Computed values

monoclinic YCoSi2 (P21/m), (010) facet; r2SCAN; E_vac − E_F: 4.1 eV
NaHgAs (Pnma), (210) surface; r2SCAN; E_vac − E_F: 4.3 eV
orthorhombic Ni3Ga2As (Pmn21), (100) facet, spin polarisation off; r2SCAN; E_vac − E_F: 4.7 eV
orthorhombic W2MnB4 (Immm), (112) facet; PBEsol; E_vac − E_F: 4.9 eV
tetragonal V4BeC4 (I4/m), (100) facet; PBEsol; E_vac − E_F: 4.3 eV
cubic Au2Ga3Al (Pn-3m), (100) facet; r2SCAN; E_vac − E_F: 4.7 eV
tetragonal TiRh4Al3 (P4/mmm), (113) facet; r2SCAN; E_vac − E_F: 4.4 eV
hexagonal YMn3B2 (P6/mmm), (11-21) facet; r2SCAN; E_vac − E_F: 3.7 eV
Zn2SnSb2 (Cmcm), (150) surface; r²SCAN+rVV10; E_vac − E_F: 4.8 eV
ThCr2Si2-type BaPd2As2, (103) facet; r2SCAN; E_vac − E_F: 3.4 eV
orthorhombic Sr2RuO5 (Pnma), (101) facet; r2SCAN; E_vac − E_F: 4.3 eV
delta-TiH2 (Fm-3m), (110) facet; r2SCAN; E_vac − E_F: 3.7 eV
antiperovskite MgCo3C (Pm-3m), (111) facet; PBEsol; E_vac − E_F: 4.8 eV
Co6RhPd (Fm-3m), (110) surface; r2SCAN; E_vac − E_F: 4.5 eV
rhombohedral Mn2Co2Si (R-3m), (01-18) facet; r2SCAN; E_vac − E_F: 4.3 eV
1T-CoTe2, (0001) facet, spin polarisation off; r2SCAN; E_vac − E_F: 5.1 eV
orthorhombic ZrFe4Si2 (Pnnm), (021) facet; r2SCAN; E_vac − E_F: 4.1 eV
trigonal Cr2Ru3Al (P-3m1), (21-32) facet; r2SCAN; E_vac − E_F: 4.3 eV
tetragonal Mn2IrAl (P4/mmm), (111) facet; r2SCAN; E_vac − E_F: 4.3 eV
orthorhombic Th2Fe2In (Cmmm), (111) facet; r2SCAN; E_vac − E_F: 3.6 eV
hcp Fe, (10-10) facet; r2SCAN; E_vac − E_F: 5.1 eV; vs expt.: Fe (Im-3m): work function 4.31 eV (recommended value for pure surface)
tetragonal LiFe2Ga4 (P4/mmm), (110) facet; r2SCAN; E_vac − E_F: 3.6 eV
rhombohedral Sb, (01-15) facet; r²SCAN+D4; E_vac − E_F: 4.5 eV; vs expt.: Sb (rhombohedral, R-3m): work function 4.55 eV
La2CuIn (Fm-3m), (111) surface; PBEsol; E_vac − E_F: 2.9 eV
orthorhombic MnRhSi (Pnma), (201) facet; r2SCAN; E_vac − E_F: 4.3 eV
cubic LiNbRu2 (Fm-3m), (221) facet; r2SCAN; E_vac − E_F: 3.9 eV
tetragonal FeBeSi (I4mm), (110) facet, spin polarisation off; r2SCAN; E_vac − E_F: 4.5 eV
cubic CoRhIn2 (Fm-3m), (211) facet; r2SCAN; E_vac − E_F: 4.4 eV
tetragonal Mo5Si3, (101) facet; r2SCAN; E_vac − E_F: 4.4 eV
tetragonal Cr2B (I4/mcm), (310) facet, spin polarisation off; r2SCAN; E_vac − E_F: 4.7 eV; vs expt.: Cr2B (Fddd): work function 2.46 eV (extrapolated to 0 K from linear high-temperature dependence)
cubic SnSe2 (Pa-3), (211) facet; r²SCAN+rVV10; E_vac − E_F: 4.8 eV; vs expt.: SnSe2 (1T (CdI2-type), P-3m1): work function 5.35 eV (film, (001) face, UPS)
Ca3GeS2 (Cmcm), (111) surface; r2SCAN; E_vac − E_F: 2.7 eV